HSE06 predicts that KSbS2 (C2/c) has a calculated minimum vertical gap between the valence and conduction bands of 2.33 eV. In experiments on it, the band gap is 1.67 eV (polycrystal, 300 K, database entry flagged as not calculated).
HSE06 predicts that HoMoO4Cl (C2/m) (remark: 4f levels left out) has a calculated minimum vertical gap between the valence and conduction bands of 4.14 eV and a calculated band gap with SOC of 3.76 eV.